First-principles data

| Formula | Symmetry | System | Theory | Atomic volume [A^3/atom] | experiment |
|---|---|---|---|---|---|
| bcc Pt | - | - | HSE03 | 15.3 | Pt (Fm-3m): volume = 15.08 Å³/atom (diffraction) |
| Ga8TeSe4S3 | P3m1 | -2.4% biaxial strain in the (0001) plane | HSE06+D3 | 23.7 | - |
| Sn5SSe3Te | I4mm | -1% uniaxial strain along [001] | hybrid DFT (HSE06) | 27.8 | - |
| MgCu2Cl4 | Aem2 | - | GFN1-xTB (tight binding) | 23.1 | - |
| TiAu6Sn | C2/m | +1.5% biaxial strain in the (001) plane | DFT (r2SCAN) | 18.1 | - |
| Ti3HfN2 | P4mm | +1.5% uniaxial strain along [001] | DFT (r2SCAN) | 13.1 | - |
| C3H3BrN2O3 | P21/m | at 2 GPa | rVV10 | 10.5 | - |
| YGeTaO6 | P312 | -3% biaxial strain in the (0001) plane | DFT (r2SCAN) | 11.9 | - |